formula, symmetry, system, functional, remark, result, expt.
ZrTiIr, "Imma, no. 74", -, OFR2, -, density of states within about 0.2 eV of the Fermi level 0.761 states/eV per atom, -
B₄PBiSb₂, "R3m, no. 160", -, r2SCAN meta-GGA, doubtful, mean electron mass 0.24 electron masses, -
AuZn, "P4/nmm, no. 129", -, optB88-vdW, -, volume 16.9 Å³ per atom, AuZn (Pm-3m): volume 16.23 Å³/atom (diffraction)
K₂BeGeTe₄, "I4̄, no. 82", +1% (001) biaxial strain, PET-OMat-S (machine-learned potential), -, volume 35.2 Å³ per atom, -
Al₄N₃P, "P4̄3m, no. 215", -, DFT (PBEsol), -, Vickers hardness (empirical estimate) 12.44 GPa; longitudinal speed of sound in a polycrystal 9.436 km/s; transverse speed of sound in a polycrystal 5.263 km/s; elastic Debye temperature 749.2 K, -
Li3Ba2SrP3, R32, -, GAM, -, transverse speed of sound in a polycrystal 2.501 km/s; elastic Debye temperature 282.1 K, -
ZrTi2S2Se4, P3m1, -, DFT-LDA, -, volume 20.5 Å³ per atom, -
ZrRh₂Cu, "P4/mmm, no. 123", -, r2SCAN meta-GGA, -, energy of formation -0.65 eV per atom, -
WNi₂Al, "P4/mmm, no. 123", -, r2SCAN meta-GGA, -, energy of formation -0.27 eV per atom, -
beta-lead(II) oxide, -, +0.5% (100) biaxial strain, r²SCAN+rVV10, -, lowest optical phonon at the zone centre (negative if imaginary) 52.54 cm⁻¹, -
chalcopyrite copper gallium diselenide, -, at 2 gigapascals, vdW-DF-cx, -, calculated band gap 0.45 eV, "CuGaSe2 (chalcopyrite, I-42d) at ambient pressure: band gap 1.68 eV"
TiTaPtAl₃, "Amm2, no. 38", -, MACE-MPA-0 (machine-learned potential), -, shear modulus (Hill average) 58.04 GPa; Young's modulus (Hill average) 155.5 GPa; Poisson's ratio (Hill average) 0.340; longitudinal speed of sound in a polycrystal 5.188 km/s; transverse speed of sound in a polycrystal 2.555 km/s; elastic Debye temperature 341.0 K, -
ordered PbSe₀.₅Te₀.₅, "P3̄m1, no. 164", -, DFT (PBEsol), -, volume 38.3 Å³ per atom, -
Ta₂Mo₂CN, "P3̄m1, no. 164", -, PBEsol+DMFT, -, calculated band gap 0.00 eV, -
Ca₄SbCl₅, "Immm, no. 71", -, PET-OMat-S (machine-learned potential), without LO-TO splitting, top optical phonon 237 cm⁻¹, -
AlNbO4, Pnc2, +2.4% uniaxial strain along [100], HSE06+BSE, -, binding energy of the lowest direct exciton 0.841 eV; energy of the lowest bright exciton 4.108 eV; refractive index at 589 nm with excitons 2.288, -